GePtS2Se2 (#10)
functional: HSEsol
calculated min. direct gap: 0.745 eV

RbOH (#63)
functional: r2SCAN meta-GGA
hole effective mass m_h* harmonically averaged over directions: 2.011 m_0

MnFe2 (C2/m)
functional: DFT (PBEsol)
remark: doubtful
ΔE_f: 0.00 eV/atom

Ti2NbVS8 (Pmmm), +3% shear strain between [010] and [100]
functional: SCAN
DOS near E_F (about ±0.4 eV): 0.368 states/eV per atom
spin polarization around the Fermi energy: 50.41 %
maximum local spin moment: 1.424 μ_B

BeCl2 (#164)
functional: rev-vdW-DF2
Hill shear modulus: 16.03 GPa
Young's modulus (Voigt–Reuss–Hill average): 41.78 GPa
E − E(Ibam): 228.2 meV atom⁻¹
Poisson's ratio (Voigt–Reuss–Hill average): 0.303

Si2GeSn (#8), -0.5% uniaxial strain along [100]
functional: DFT (PBEsol)
unit-cell edge length a: 17.62 angstrom
unit-cell edge length b: 4.008 angstrom
c lattice constant: 8.258 angstrom
mass density: 4.347 g/cm^3
avg. NN distance r_NN: 2.430 angstrom
minimum distance from Si to its nearest neighbors: 2.333 angstrom

CaNS3 (R-3)
functional: PBE+D3(BJ)
DOS near E_F (about ±0.2 eV): 0.148 states/eV per atom

Ga5AlN6 (P31m)
functional: HSE06@PBE
calculated min. direct gap: 3.337 eV

α-NaS
functional: DFT (PBEsol)
hole effective mass m_h* harmonically averaged over directions: 1.040 m_0

Ti3Sr2BaO9 (#164), -2% biaxial strain in the (0001) plane
functional: MACE-MPA-0 (machine-learned potential)
cell volume per atom: 12.2 Å³/atom

Al4PAs3 (#8)
functional: PET-MAD-S 1.6 (machine-learned potential)
θ_D from elastic constants: 412.2 K

ZnAgLuPr (#99)
functional: r2SCAN meta-GGA
calculated band gap E_g: 0.00 eV

SnVS2Se2, free-standing 2D crystal, -0.75% uniaxial strain in its plane, at right angles to a shortest lattice vector
functional: AM05
magnetic moment per atom: 0.13 μB/atom

ZrHfGe2O8 (#82), +0.8% biaxial strain in the (001) plane
functional: HSE06@PBE
calculated min. direct gap: 5.774 eV

MoTiS4 (#187), -1.5% biaxial strain in the (0001) plane
functional: r²SCAN+D3(BJ)
strain along the (0001) plane normal: 0.570 %

GaMo2C MAX phase (#194)
functional: r2SCAN meta-GGA
DOS near E_F (about ±0.2 eV): 0.537 states/eV per atom

NbTaLi2O6 (#146)
functional: SevenNet-0 (machine-learned potential)
ΔE_f: -2.63 eV/atom

VTi3Tl2O9 (#12)
functional: PBE+U
cell volume per atom: 14.7 Å³/atom

Li2CuSb (F-43m), +1% biaxial strain in the (001) plane
functional: DFT (PBEsol)
cell volume per atom: 15.4 Å³/atom

Al2Ga2SbAs3 (#8), +2.25% biaxial strain in the (010) plane
functional: MACE-MPA-0 (machine-learned potential)
cell volume per atom: 25.6 Å³/atom

MoTaC2 (#123)
functional: r2SCAN meta-GGA
DOS near E_F (about ±0.2 eV): 0.451 states/eV per atom
Fermi velocity averaged over the Fermi surface: 7.057 10⁵ m/s
Hill shear modulus: 207.7 GPa
Young's modulus (Voigt–Reuss–Hill average): 517.7 GPa
elastic tensor component C11: 612.6 GPa
elastic tensor component C12: 287.2 GPa

Cu2CrMnO4 (C2/c)
functional: PBE+U
magnetic moment per atom: 0.88 μB/atom

AlCuI3Br (#8)
functional: PBE+D3(BJ)
unit-cell edge length a: 13.15 angstrom
unit-cell edge length b: 3.893 angstrom
c lattice constant: 7.002 angstrom
mass density: 5.190 g/cm^3
avg. NN distance r_NN: 2.654 angstrom
β (conventional cell): 100.3 °

Zn4MgS5 (#160), +3% biaxial strain in the (0001) plane
functional: DFT-LDA
hole effective mass m_h* harmonically averaged over directions: 0.463 m_0
strain energy E_s: 15.47 meV atom⁻¹
average in-plane stress (tensile positive): 4.302 GPa

AlZnScO4 (#160), +2% biaxial strain in the (0001) plane
functional: DFT (PBEsol)
unit-cell edge length a: 3.283 angstrom
c lattice constant: 24.83 angstrom
mass density: 4.328 g/cm^3
avg. NN distance r_NN: 1.927 angstrom
minimum distance from Zn to its nearest neighbors: 1.949 angstrom
largest Zn–ligand distance in the first coordination shell: 1.997 angstrom

ZnPt (#194)
functional: DFT-LDA
Fermi velocity averaged over the Fermi surface: 5.385 10⁵ m/s

rhombohedral TaBiBa2O6, +1% biaxial strain in the (0001) plane
functional: HSE06@PBE
calculated min. direct gap: 3.659 eV
observed: TaBiBa2O6 (R-3): band gap = 3.2 eV (film, 40 nm, optical absorption)

ZrTiCo2Si4 (Pm), +3% biaxial strain in the (100) plane
functional: DFT (PBEsol)
cell volume per atom: 13.8 Å³/atom

simple cubic Bi
functional: PBE+rVV10L
DOS near E_F (about ±0.2 eV): 0.566 states/eV per atom
Fermi velocity averaged over the Fermi surface: 16.62 10⁵ m/s
Hill shear modulus: 16.80 GPa
Young's modulus (Voigt–Reuss–Hill average): 45.30 GPa
elastic tensor component C11: 128.7 GPa
elastic tensor component C12: 10.21 GPa
observed: Bi (R-3m): Young's modulus = 31.7 GPa (in tension); Bi (rhombohedral, R-3m): shear modulus = 12.4 GPa

VSeO5 (Pnma)
functional: DFT (PBE)
cell volume per atom: 14.5 Å³/atom

lithium formate monohydrate (LiCH3O3), at 2 GPa
functional: PET-OMat-S+D3(BJ) (machine-learned potential)
cell volume per atom: 8.7 Å³/atom

CaBa2As2 (#36), +1.2% biaxial strain in the (001) plane
functional: PBE+D3
remark: doubtful: it includes the strain energy of another functional's geometry
strain energy E_s: -1.289 meV atom⁻¹